DFT results

RuNb2N3 (I4/mmm) / MACE-MPA-0 (machine-learned potential) (remark: doubtful: it relaxed to a cell whose proportions differ from the given one's by over 8%) / elastic constant C44 44.40 GPa / Poisson's ratio νH in the Hill approximation 0.379 / polycrystalline longitudinal elastic wave velocity vl 7.453 km s⁻¹ / isotropic aggregate VS 3.290 km s⁻¹ / Debye temperature from elastic constants 502.0 K
Ag (Fm-3m) / GGA-PBEsol / elastic constant C44 53.80 GPa [experiment: C44 45.4 GPa (cubic, 298 K)]
ScSbSTe2 (R3m) / optB88-vdW / elastic constant C44 26.17 GPa / Poisson's ratio νH in the Hill approximation 0.246 / polycrystalline longitudinal elastic wave velocity vl 3.786 km s⁻¹ / isotropic aggregate VS 2.196 km s⁻¹ / Debye temperature from elastic constants 237.5 K
ordered HgS0.5Se0.5 (P63mc) / Stillinger-Weber (force field) / elastic constant C44 19.20 GPa / Poisson's ratio νH in the Hill approximation 0.340 / polycrystalline longitudinal elastic wave velocity vl 3.313 km s⁻¹ / isotropic aggregate VS 1.632 km s⁻¹ / Debye temperature from elastic constants 182.8 K
In3PAs2 (I-4m2) / GGA-PBE / elastic constant C44 35.19 GPa / Poisson's ratio νH in the Hill approximation 0.280 / estimated Vickers hardness (empirical correlation) 4.042 GPa / polycrystalline longitudinal elastic wave velocity vl 4.143 km s⁻¹ / isotropic aggregate VS 2.292 km s⁻¹ / Debye temperature from elastic constants 248.8 K
MgGeN2 (R3m) / MACE-MPA-0+D3(BJ) (machine-learned potential) / elastic constant C44 47.65 GPa / Poisson's ratio νH in the Hill approximation 0.286 / polycrystalline longitudinal elastic wave velocity vl 7.145 km s⁻¹ / isotropic aggregate VS 3.909 km s⁻¹ / Debye temperature from elastic constants 564.0 K
YGaN2 (P3m1) / MACE-MPA-0 (machine-learned potential) / elastic constant C44 41.46 GPa / Poisson's ratio νH in the Hill approximation 0.337 / polycrystalline longitudinal elastic wave velocity vl 5.324 km s⁻¹ / isotropic aggregate VS 2.643 km s⁻¹ / Debye temperature from elastic constants 355.4 K
β-Sn3N4 (P63/m) / GGA-PBE (remark: doubtful) / elastic constant C44 33.29 GPa / Poisson's ratio νH in the Hill approximation 0.353 / estimated Vickers hardness (empirical correlation) 5.231 GPa / polycrystalline longitudinal elastic wave velocity vl 5.178 km s⁻¹ / isotropic aggregate VS 2.466 km s⁻¹ / Debye temperature from elastic constants 320.1 K [experiment: Sn3N4 (Fd-3m): nanoindentation hardness 13 GPa (polycrystal, load 0.003 N, nanoindentation)]
AlIn2LuO6 (R3) / GGA-PBEsol / elastic constant C44 71.69 GPa / Poisson's ratio νH in the Hill approximation 0.308 / polycrystalline longitudinal elastic wave velocity vl 6.002 km s⁻¹ / isotropic aggregate VS 3.160 km s⁻¹ / Debye temperature from elastic constants 463.8 K
In4Al2N3Sb3 (P3m1) / PET-OMat-S (machine-learned potential) / elastic constant C44 11.61 GPa / Poisson's ratio νH in the Hill approximation 0.401 / polycrystalline longitudinal elastic wave velocity vl 3.551 km s⁻¹ / isotropic aggregate VS 1.443 km s⁻¹ / Debye temperature from elastic constants 171.2 K
Co4MoTi (R-3m) / MACE-MPA-0 (machine-learned potential) / elastic constant C44 70.55 GPa / Poisson's ratio νH in the Hill approximation 0.309 / polycrystalline longitudinal elastic wave velocity vl 5.770 km s⁻¹ / isotropic aggregate VS 3.035 km s⁻¹ / Debye temperature from elastic constants 436.9 K
Ga5AlN5Sb (P3m1) / PET-OMat-S (machine-learned potential) (remark: doubtful: the cell is unstable against strain in DFT) / elastic constant C44 24.68 GPa
AlInO3 (R3) / MACE-MPA-0 (machine-learned potential) / elastic constant C44 53.57 GPa
Co3GaSnS2 (R-3m) / PET-OMat-S (machine-learned potential) / elastic constant C44 55.04 GPa
ordered AlP0.6As0.4 (R3m) / GFN1-xTB (tight binding) / elastic constant C44 28.63 GPa
WS3 (Pm-3m) / RPBE / elastic constant C44 24.78 GPa / Poisson's ratio νH in the Hill approximation 0.301 / polycrystalline longitudinal elastic wave velocity vl 5.784 km s⁻¹ / isotropic aggregate VS 3.087 km s⁻¹ / Debye temperature from elastic constants 345.2 K
ordered Sn0.5Si0.5C (P3m1) / MACE-MPA-0 (machine-learned potential) / elastic constant C44 12.13 GPa / Poisson's ratio νH in the Hill approximation 0.434 / polycrystalline longitudinal elastic wave velocity vl 5.249 km s⁻¹ / isotropic aggregate VS 1.793 km s⁻¹ / Debye temperature from elastic constants 250.7 K
SnZrBa2O6 (P4/mmm) / SevenNet-0 (machine-learned potential) / elastic constant C44 81.70 GPa
TaTiPb2O6 (P4/mmm) / MACE-MPA-0 (machine-learned potential) / elastic constant C44 65.07 GPa / Poisson's ratio νH in the Hill approximation 0.306 / polycrystalline longitudinal elastic wave velocity vl 5.217 km s⁻¹ / isotropic aggregate VS 2.757 km s⁻¹ / Debye temperature from elastic constants 387.5 K
B2 CoAl (Pm-3m) / LDA / elastic constant C44 158.7 GPa / Poisson's ratio νH in the Hill approximation 0.254 / polycrystalline longitudinal elastic wave velocity vl 7.585 km s⁻¹ / isotropic aggregate VS 4.355 km s⁻¹ / Debye temperature from elastic constants 648.1 K [experiment: Debye temperature 630 K (calorimetric, adiabatic low-temperature calorimetry)]
AlGa2ScO6 (R3) / MACE-MPA-0 (machine-learned potential) / elastic constant C44 77.87 GPa / Poisson's ratio νH in the Hill approximation 0.306 / polycrystalline longitudinal elastic wave velocity vl 7.781 km s⁻¹ / isotropic aggregate VS 4.112 km s⁻¹ / Debye temperature from elastic constants 632.2 K
TiRuFe2O6 (R3) / PET-OMat-S (machine-learned potential) / elastic constant C44 80.53 GPa / Poisson's ratio νH in the Hill approximation 0.347 / polycrystalline longitudinal elastic wave velocity vl 7.034 km s⁻¹ / isotropic aggregate VS 3.406 km s⁻¹ / Debye temperature from elastic constants 516.9 K
ordered Ba0.5Ca0.5SnO3 (P4/mmm) / GGA-PBEsol / elastic constant C44 72.74 GPa / Poisson's ratio νH in the Hill approximation 0.264 / polycrystalline longitudinal elastic wave velocity vl 6.590 km s⁻¹ / isotropic aggregate VS 3.731 km s⁻¹ / Debye temperature from elastic constants 519.1 K
ordered GaTe0.5Se0.5 (P-6m2) / PBEsol+D3 / elastic constant C44 13.16 GPa